Calculated properties

Task: estimate the r2SCAN+rVV10 result for tetradymite-type Bi2Te2Se (R-3m).
Answer: formation enthalpy -0.34 eV atom⁻¹
Experiment gives it a formation enthalpy of -101.6 kJ/mol, or -0.2106 eV/atom (powder, 298 K, EMF of concentration cells).

Q: What does r2SCAN+rVV10 give for Au3RbCs2P2 (R-3m, No. 166)?
A: The volume per atom is 30.8 A^3/atom.

Q: What does r2SCAN with spin-orbit coupling give for Al3In2K2F13 (P-1, No. 2)?
A: The VB-edge spin splitting Δv from r2SCAN is 0.000 meV, the r2SCAN Rashba coefficient αR at the valence band maximum is 0.00 eV Å, the r2SCAN spin splitting at the conduction band minimum is 0.000 meV, the αR (CBM, r2SCAN) is 0.00 eV Å and the r2SCAN VBM valley splitting is 0.000 meV.

Q: What does derived from harmonic phonons (r2SCAN+U, with PBEsol+U's Born charges) give for CoNiO2 (R-3m, No. 166)?
A: The harmonic volumetric heat capacity at 298 K (r2SCAN+U) is 3.61 MJ/(m³·K).

Task: estimate the r²SCAN result for half-Heusler CdLiSb.
Answer: theoretical density 6.06 g/cm³, cohesion energy 1.99 eV atom⁻¹ and total DOS at the Fermi energy 0.472 per eV per atom

Q: What does r2SCAN, of the electrons alone give for Nb2CaO6 (C2/m, No. 12)?
A: The birefringence δ is 0.191 and the refractive index is 1.998.
Measurements on Nb2CaO6 (Pbcn) find a refractive index of 2.07 (along a, alpha index).

Q: What does r2SCAN, for the best-conducting or the mean polarisation give for Mg6PdAl2 (P-62m)?
A: The lowest plasmon excitation energy (polarization-averaged or polarized along the best-conducting direction) is 12.06 eV.

Task: estimate the r²SCAN result for Ti2SeS (P-6m2).
Answer: theoretical density 5.39 g/cm³, decomposition energy ΔEd (compound minus competing phases) 11 meV per atom, cohesion energy 5.17 eV atom⁻¹ and total DOS at the Fermi energy 0.17 per eV per atom

Q: What does r²SCAN give for Hf3GeO8 (P1, No. 1)?
A: The hydrostatic piezoelectric charge coefficient is 3.3 pC/N, the largest shear component of the piezoelectric tensor dij is 20.5 pC/N and the maximum thickness-shear mode (TSM) coupling k² is 13.4 %.

Task: estimate the r²SCAN result for AlMoP (I4mm, No. 107).
Answer: formation enthalpy -0.52 eV atom⁻¹

Q: What does r²SCAN give for CdZrB2O6 (R-3, No. 148)?
A: The static εr is 12.4.

Task: estimate the r2SCAN, static, by perturbation theory result for SrTeO3 (P1, No. 1).
Answer: static powder SHG coefficient 2.76 pm/V and static SHG coefficient d for parallel polarizations in the optimal direction 4.40 pm/V